Simulation summary

1. InBr, freestanding sheet: DFT (PBEsol) CBM depth below vacuum 2.73 eV
2. Nb3Ti2HfN6 (space group C2/m, monoclinic), +2% strain along the [001] axis, no transverse cell relaxation: DFT (PBEsol) mean nearest-neighbour distance 2.137 angstrom, d_min(Nb–first shell) 2.145 angstrom, first-shell Nb bond distance (max.) 2.262 angstrom
3. MoTiCN (space group P3m1, trigonal), -1% uniaxial strain parallel to [0001]: SCAN density of electronic states g(E) within roughly 0.2 eV on either side of the Fermi level 0.841 states/eV per atom, average band velocity magnitude at EF 2.712 10⁵ m/s
4. NiCoSi2 (space group Pmn2_1, orthorhombic), (001) biaxial strain, ε = +2%: GFN1-xTB (tight binding) strain energy 7.046 meV per atom, avg. in-plane stress (+ = tension) 3.702 GPa
5. bcc Ru: DFT (PBEsol) mean atomic volume 13.7 Å^3/atom [experimental value: Ru (P63/mmc): volume 13.55 Å³/atom (diffraction)]
6. Al3Sb2As (space group P3m1, trigonal): PBE0@PBE computed energy band gap 1.59 eV
7. 3C-Ag: DFT (PBE) lattice constant a 4.144 angstrom, D_calc 10.07 g/cm^3, mean nearest-neighbour distance 2.930 angstrom, minimum nearest-neighbour distance for Ag 2.930 angstrom [experimental value: a = 4.08 Å (photographic X-ray diffraction), density 10524 kg/m³ (293 K)]
8. ZnPbSeTe (space group R3m, rhombohedral), using the PbSnSeTe cell parameters: HSE06@PBE computed lowest direct bandgap 1.167 eV